r2SCAN predicts that orthorhombic ZrCuKSe3 (Cmcm) has a r2SCAN gap without the coupling of 0.51 eV. When it is measured, the band gap is 0.9 eV (powder, diffuse reflectance).
r2SCAN gives trigonal CdAt2 (P-3m1) a r2SCAN gap without the coupling of 1.86 eV.
r2SCAN gives trigonal rubidium scandium double tungstate (RbScW2O8) (P-3m1) a r2SCAN gap without the coupling of 4.60 eV.
r2SCAN predicts that Tl2HgSiS4 (I-42m) has a r2SCAN gap without the coupling of 1.44 eV.
r2SCAN predicts that triclinic Cu6As4S9 (P1) has a r2SCAN gap without the coupling of 0.49 eV.
r2SCAN predicts that tetragonal ZnCu2O4 (I4_1/a) has a r2SCAN gap without the coupling of 0.90 eV.
r2SCAN gives orthorhombic Ti2PbO5 (Pmmn) a r2SCAN gap without the coupling of 2.74 eV.
r2SCAN gives orthorhombic LiLuC2N4 (Pbcn) a r2SCAN gap without the coupling of 4.01 eV.
r2SCAN predicts that hexagonal Bi2Ge3O9 (P6_3/m) has a r2SCAN gap without the coupling of 3.71 eV.
r2SCAN predicts that orthorhombic PdAg2Br2Cl2 (Cmce) has a r2SCAN gap without the coupling of 0.90 eV.
r2SCAN predicts that tetragonal CuAg3I4 (I-42m) has a r2SCAN gap without the coupling of 1.57 eV.
r2SCAN gives tetragonal ZnBa3ON2 (P4/mmm) a r2SCAN gap without the coupling of 0.67 eV.